Computed values

compound; symmetry; case; experiment; method; remark; result
Zr2Co2In; P4/mbm; -; -; DFT-r2SCAN; -; "maximum on-site magnetic moment 1.41 Bohr magnetons; μ_0M 0.00 T; magnitude of the spin polarization at the Fermi level 0.00 %; FM stabilisation energy against the most favourable competing order -30 meV per magnetic atom"
chalcopyrite ZnGeP2; -; -; -; PBEsol, with the gap widened to HSE06's; -; "electronic part of the relative permittivity after widening the bandgap to that of HSE06 10.3; ε_static (E_g widened to the HSE06 value) 12.0"
perovskite RbMnF3; Pm-3m; -; density = 4.32 g/cm³ (perovskite); r2SCAN+rVV10; -; "mass per unit volume 4.39 g/cm3; decomposition energy (negative if stable) -30 meV atom⁻¹; cohesion energy 4.43 eV per atom"
HgAg2GeSeS3; Cm; -; -; DFT-HSE06; -; "calculated direct gap E_g^dir 1.10 eV; calculated band gap including spin-orbit coupling 1.09 eV"
BiSc(BO3)2; R-3; -; -; derived from AMSET without the carriers' screening of phonons (r2SCAN's bands fitted to HSE06's, with spin-orbit coupling), and from the phonons' Boltzmann equation (r2SCAN+rVV10); -; maximum n-type thermoelectric figure of merit at 300 K using the computed κ_L 0.0181
ordered Mg0.8Zn0.2O; C2/m; pair: Mg Zn; -; a learned potential, in random cells that it relaxed and DFT didn't; -; ordering energy from a machine-learning potential, with cells relaxed by the potential rather than by DFT 0.0 meV atom⁻¹
KBa12Ag5; Immm; -; -; DFT-r2SCAN; -; E_form -0.12 eV per atom
chromium molybdenum oxide (CrMoO4); C2/m; -; -; r2SCAN+U; without scattering by spins; "lattice thermal conductivity along the a axis at 300 K from the Boltzmann transport equation with r2SCAN+U 12.27 W/mK; b-axis κ_L at 300 K from the phonon BTE with r2SCAN+U 22.55 W/mK; lattice thermal conductivity along the c axis at 300 K (BTE, r2SCAN+U) 19.39 W/mK; largest principal value of the r2SCAN+U BTE lattice thermal conductivity tensor at 300 K 22.55 W/mK; orientation-averaged κ_ph at 300 K with all elements monoisotopic (Boltzmann transport, r2SCAN with a Hubbard U correction) 18.48 W/mK"
CuS2Br6; P-1; -; -; rev-vdW-DF2; -; E_form -0.09 eV per atom
zirconium selenide (Zr5Se4); I4/m; -; -; DFT-r2SCAN; -; net magnetic moment μ 0.00 μB per atom
In3LiSb2Te2; P-4m2; -; -; r2SCAN+rVV10; -; cell volume per atom 33.6 Å^3/atom
scandium titanium nitride (ScTi2N3); P-3m1; double counting: following, bands: r2scan, kelvin: 600, wavelength: 5000; -; r2SCAN+DMFT at 600 K with no U on the anions, paramagnetic, from the conductivity under 0.5 eV; -; plasma energy ħω_p from σ_1(ω) below 0.5 eV in dynamical mean-field theory 5.40 eV
lead tin telluride (PbSnTe2); R-3m; -; -; AMSET without the carriers' screening of phonons (r2SCAN's bands fitted to HSE06's, with spin-orbit coupling); -; "relative contribution of polar optical phonons to electron scattering in the pure crystal at 600 K 97 %; AMSET n-type PF_best/PF_worst at 600 K and the optimal doping for the best axis 1.0; maximum n-type power factor along the best axis at 600 K (AMSET) 20.9 μW/(cm K²); σ (AMSET, n_e = 10¹⁹ cm⁻³, T = 600 K) 650 S/cm; AMSET-calculated mobility at 600 K for an electron concentration of 10¹⁹ cm⁻³ 385 cm² V⁻¹ s⁻¹"
MnMgB2O5; P-1; -; -; r2SCAN+U; -; bulk modulus 124 GPa
lithium tin selenide (Li2SnSe3); C2/m; -; -; DFT-r2SCAN; -; net magnetic moment μ 0.00 μB per atom
SnAg2Te2Se; Cmc2_1; gap: G0W0, wavelength: 248, thickness: 500; -; an independent-particle absorption spectrum (r2SCAN, shifted to G0W0's gap); -; "calculated offset of the absorption edge above E_g 0.10 eV; n at 248 nm 2.39; birefringence Δn at 248 nm 0.524"
CaMnGe2O6; C2/c; -; ordered moment = 4.1 μB (for Mn, 1.4 K); r2SCAN+U; -; "maximum on-site magnetic moment 4.21 Bohr magnetons; μ_0M 0.00 T; FM stabilisation energy against the most favourable competing order -8 meV per magnetic atom"
P; P6_3/mmc; -; P (orthorhombic black phosphorus (A17), Cmce): band gap = 0.35 eV; r2SCAN+D4; -; calculated direct gap E_g^dir 1.70 eV
Y2Au; Pnma; -; volume = 26.05 Å³/atom (293 K, diffraction); rev-vdW-DF2; -; cell volume per atom 25.8 Å^3/atom
Ti4NbC3N2; R-3m; -; -; DFT-r2SCAN; -; "300 K resistivity of 8-nm-wide square nanowires from r2SCAN, corrected for spin-orbit interaction where applicable 27.6 micro-ohm cm; Drude relaxation time at 300 K (r2SCAN, with any spin-orbit correction) 9.6 fs; phonon contribution to the electrical resistivity at 77 K (Ziman formula) 1.11 micro-ohm cm; Drude plasma energy at the r2SCAN level, with any correction for the spin-orbit interaction 5.18 eV; relative increase in electron-phonon resistivity with temperature at 300 K in r²SCAN (spin-orbit correction included, if any) 0.476 % per K; ρ_max/ρ_min over directions (r2SCAN, SOC-corrected where applicable) 1.96"
lanthanum platinum germanide (La2Pt3Ge); Pmm2; -; -; DFT-r2SCAN; -; "mass per unit volume 11.43 g/cm3; decomposition energy (negative if stable) 29 meV atom⁻¹; cohesion energy 5.95 eV per atom; DOS at E_F 0.49 per eV per atom"
yttrium molybdenum oxide (YMoO3); Pnma; temperature: 300, mass of: Y, mass: 138.9; -; Boltzmann equation in r2SCAN+U, with Y's mass set to 138.9; -; "r2SCAN+U BTE mode-averaged phonon linewidth normalized by frequency at 300 K with mass substitution on one element 6.49 %; fraction of κ_L due to wave-like tunneling at 300 K from the r2SCAN+U Boltzmann transport equation with one element's atomic mass altered 28.79 %; ratio of four-phonon to total scattering for heat-transporting modes at T = 300 K in an r2SCAN+U BTE calculation with the mass of one atomic species altered 26.5 %; phonon mean free path at 50% cumulative lattice thermal conductivity at 300 K (BTE, r2SCAN+U, one element's mass changed) 2.1 nm"
magnesium tantalum oxide (Mg3Ta2O8); I4_1/a; (100) face; -; DFT-r2SCAN; -; surface formation energy 1.23 J/m2
Cu5V2O10; P21/c; -; -; r2SCAN+U; -; "calculated Kane energy E_P of the lowest direct interband transition 0.06 eV; calculated offset of the absorption edge above E_g 0.44 eV; birefringence Δn at 589 nm 0.167; n at 589 nm 2.80"
barium aluminum oxide (BaAl2O4); P6_322; -; BaAl2O4 (P63): band gap = 5.8 eV (approximate); r2SCAN+rVV10; -; calculated energy band gap 4.43 eV
rubidium palladium sulfide (Rb2Pd3S4); Fmmm; -; -; DFT-r2SCAN; -; clamped-ion permittivity ε_∞ computed with the r2SCAN functional 6.14
Ag2BiO3; Pnn2; (102) surface; -; DFT-r2SCAN; may be polar; surface formation energy 0.62 J/m2
MoTeS; P-3m1; -; -; strained cells' stresses (r2SCAN+rVV10); -; longitudinal modulus M passed to AMSET 74 GPa
GeSiS3; C2/m; -; -; a photodiode's simulation (drift-diffusion, with HSE06's gap and carriers and r2SCAN+rVV10's spectrum); -; efficiency-bandwidth product 0.00 GHz
intermetallic AgZn5; P-62m; -; -; r2SCAN+rVV10; -; net magnetic moment μ 0.00 μB per atom
Tm; R-3m; -; Tm (hcp, P63/mmc): density = 9.35 g/cm³ (298 K); rev-vdW-DF2; -; "mass per unit volume 9.71 g/cm3; decomposition energy (negative if stable) 0 meV atom⁻¹; DOS at E_F 1.28 per eV per atom"
CoSn-type InNi; -; -; -; DFT-r2SCAN; -; "root-mean-square band velocity at E_F 6.50 10⁵ m/s; plasma frequency ω_p along a 2.96 eV; ω_p,b 2.96 eV; ħω_p,c 7.88 eV"